Crystal; Space group; System; Functional; Remark; Result; experiment
orthorhombic GdScO3; -; uniaxial [100] strain of -3%; rigid-ion Morse (force field); -; volume 12.6 Å³/atom; unstrained GdScO3 (Pnma): volume = 12.47 Å³/atom (diffraction)
CoPt2PdSi4; Pm; -; SevenNet-0 (machine-learned potential); without LO-TO splitting; top optical phonon 359 cm-1; -
Sn2S3Se; -; sheet, +6% uniaxial strain along a shortest lattice vector; PBEsol; -; ionization energy 6.58 eV; -
ferruccite (NaBF4); Cmcm; +2.4% shear strain between [010] and [001]; LDA; doubtful; hole mass (harmonic mean over directions) 4.667 m_e; -
BiSbSe2Te; -; nanosheet, under an in-plane biaxial strain of +2%; r²SCAN; -; "energy relative to the unstrained cell 6.299 meV/atom; mean in-plane stress, positive in tension 1.599 N/m"; -
orthorhombic ordered Mg1.5Cd0.5NI; Cmm2; uniaxial [010] strain of +2.4%; HSE06@PBE; doubtful: the step to a band edge, which was taken from another method's bands, may not hold here; calculated smallest direct gap 1.652 eV; -
CdSeMoO6; -; nanosheet, under an in-plane biaxial strain of +1.5%; WC; -; ionization energy 8.28 eV; -
rhombohedral MgBi2TiO6; R-3; +0.5% equibiaxial strain in (0001); PBEsol; -; volume 12.3 Å³/atom; -
hexagonal ordered ScIn0.5Al0.5O3; P-6m2; -; MACE-MPA-0 (machine-learned potential); -; lowest optical phonon at the zone centre (negative if imaginary) -122.5 cm⁻¹; -
γ-CuBr; F-43m; +2% uniaxial strain along [111]; PET-OMAD-S (machine-learned potential); -; lowest optical phonon at the zone centre (negative if imaginary) 137.7 cm⁻¹; -
cubic CoPt; Pm-3m; -; PBEsol; -; "density of states within about 0.2 eV of the Fermi level 1.711 states/eV per atom; largest spin moment on one atom 1.886 μB"; CoPt (P4/mmm): ordered moment = 1.7 μB (for Co, on a powder)
monoclinic Sr2GdAs6; P2_1/c; -; PBE+U; -; energy of formation -0.70 eV/atom; -
orthorhombic LiBiSeTe; Pmn2_1; +3% strain along the [001] axis, no transverse cell relaxation; GLLB-SC; -; mean electron mass 0.50 m_e; -
tetragonal RbZn4As3; P4/mmm; +1.5% equibiaxial strain in (001); PBE; -; "lattice constant a 4.279 Å; lattice constant c 10.36 Å; density 5.005 g/cm³; mean distance to the nearest neighbour 2.704 Å; shortest distance from Zn to its first shell of neighbours 2.534 Å; longest distance from Zn to its first shell of neighbours 2.683 Å"; unstrained RbZn4As3 (P4/mmm): a = 4.171, c = 10.355 Å (200 K, diffraction)
LaLuTi2O6; I-42m; -; PBEsol; -; volume 11.4 Å³/atom; -
trigonal SnGe2; P3m1; -; PBEsol; -; "lattice constant a 4.209 Å; lattice constant c 20.88 Å; density 5.475 g/cm³; mean distance to the nearest neighbour 2.539 Å"; -
TlBiMo2O6; Pmm2; +3% biaxial strain in the (100) plane, other dimensions held; r2SCAN+rVV10; -; calculated band gap 0.00 eV; -
γ-Y2Si2O7; P2_1/c; -; PBEsol; -; energy of formation -3.34 eV/atom; -
hexagonal LuLaRu6Si4; P6/mmm; -1% equibiaxial strain in (0001); r²SCAN; -; "lattice constant a 5.518 Å; lattice constant c 7.290 Å; density 8.921 g/cm³; mean distance to the nearest neighbour 2.539 Å; shortest distance from Si to its first shell of neighbours 2.403 Å; longest distance from Si to its first shell of neighbours 2.438 Å"; -
trigonal NaAgB2H8; P3m1; -; PBEsol; -; "lattice constant a 4.349 Å; lattice constant c 8.088 Å; density 2.012 g/cm³; mean distance to the nearest neighbour 1.370 Å"; -
spinel FeCr2O4; -; +2% equibiaxial strain in (001); r2SCAN+rVV10; doubtful; "density of states within about 0.4 eV of the Fermi level 0.386 states/eV per atom; spin polarisation near the Fermi level 99.08 %"; -
monoclinic Ta3VS10; Pm; -; LDA; -; "density 4.809 g/cm³; mean distance to the nearest neighbour 2.266 Å; lattice constant a 7.528 Å; lattice constant b 4.726 Å; lattice constant c 9.373 Å; β of the conventional cell 108.8 °"; -
trigonal PdPtTe2; P-3m1; -; PBE; -; "density of states within about 0.2 eV of the Fermi level 0.532 states/eV per atom; mean Fermi velocity 5.612 10⁵ m/s"; -
RbCeOSe; Pmm2; -; r²SCAN; -; energy of formation -2.15 eV/atom; -
cubic Sr2TiSnO6; Fm-3m; -; PBEsol; doubtful; hole mass (harmonic mean over directions) 1.074 m_e; -
tetragonal Ti4Ir5Ni; P4/mmm; -; RPBE; doubtful; net moment 0.02 μB/atom; -
tetragonal YLuGa2O6; I-42m; pressurized to 7.5 GPa; PBE; -; calculated smallest direct gap 3.669 eV; -
monoclinic TiSn2Si3O12; P2; under biaxial strain of +2% in the (100) plane, other dimensions fixed; PBEsol; -; "mean distance to the nearest neighbour 1.692 Å; shortest distance from Ti to its first shell of neighbours 1.798 Å; longest distance from Ti to its first shell of neighbours 1.808 Å"; -
orthorhombic KLaTi2O6; Amm2; +2% strain along the [100] axis, no transverse cell relaxation; PBEsol; doubtful; mean electron mass 0.64 m_e; -
rhombohedral ordered ScIn0.5Ga0.5Se3; R3; +3% equibiaxial strain in (0001); SevenNet-0 (machine-learned potential); -; volume 25.3 Å³/atom; -
rhombohedral RbZn2BO3Cl2; R32; -; SCAN; -; calculated band gap 4.30 eV; optical gap = 6.26 eV (UV absorption)
cubic Cs2NaFeF6; Fm-3m; -; mBJ; -; net moment 0.50 μB/atom; -